First-principles data

B1 lead(II) selenide, +1.5% uniaxial strain along [001] / GW (G0W0@PBEsol) / computed lowest direct bandgap 0.616 eV [observed: unstrained PbSe (rocksalt, Fm-3m): smallest direct gap 0.29 eV (300 K, direct)]
marcasite-type RuP2 (space group Pnnm) / PBE0 / computed lowest direct bandgap 2.468 eV
lonsdaleite silicon, +1.5% shear strain between [1-100] and [11-20] / GFN1-xTB (tight binding) / computed lowest direct bandgap 0.791 eV [observed: unstrained Si (diamond, Fd-3m): smallest direct gap 3.3 eV (300 K)]
In2GaN3 (space group P-3m1) / GGA-PBEsol / computed lowest direct bandgap 0.676 eV
wurtzite zinc(II) oxide (space group P63mc), -2% uniaxial strain along [0001] / GGA-PBEsol / computed lowest direct bandgap 0.722 eV [observed: unstrained ZnO (P63mc): band gap 3.4 eV (0 K)]
rock-salt calcium sulphide (space group Fm-3m), -1.6% biaxial strain in the (111) plane / GW (G0W0@PBE) / computed lowest direct bandgap 4.876 eV [observed: unstrained CaS (NaCl type, Fm-3m): smallest direct gap 5.34 eV (single crystal, 2 K, direct gap at X point)]
BaHgO2 (space group R-3m), -1% biaxial strain in the (0001) plane / PW91 / computed lowest direct bandgap 2.825 eV
trigonal indium aluminum nitride (InAl2N3) (space group P3m1), +1.5% biaxial strain in the (0001) plane / GGA-PBEsol / computed lowest direct bandgap 1.180 eV
rhombohedral indium gallium nitride (InGaN2) (space group R3m), -0.5% uniaxial strain along [0001] / HSE / computed lowest direct bandgap 1.328 eV [observed: In0.5Ga0.5N (alloy, wurtzite, P63mc): band gap 1.75 eV (film, 295 K, optical absorption)]
Ga2AlP3 (space group I-4m2) / HSE / computed lowest direct bandgap 2.516 eV
cubic lead(II) fluoride / GGA-PBE / computed lowest direct bandgap 4.566 eV [observed: band gap 5.0 eV (CaF2 type, approximate)]
hexagonal cadmium sulphide (space group P63mc), on the lattice of CdSe / HSE / computed lowest direct bandgap 1.920 eV [observed: unstrained CdS (P63mc): band gap 2.42 eV]
beta-cristobalite SiO2 (space group I-42d) / RPBE / computed lowest direct bandgap 6.240 eV [observed: SiO2 (P42/mnm): optical gap 8.75 eV (single crystal, 290 K, optical absorption threshold)]
Al3AsSb2 (space group P3m1) / HSE06@PBE / computed lowest direct bandgap 1.050 eV
trigonal magnesium cadmium sulfide (MgCdS2) (space group P3m1), -1.5% uniaxial strain along [0001] / PBE0@PBE / computed lowest direct bandgap 3.732 eV
CsBr2F (space group P4/mmm), +3% biaxial strain in the (001) plane, other dimensions held / HSE06@PBE / computed lowest direct bandgap 3.201 eV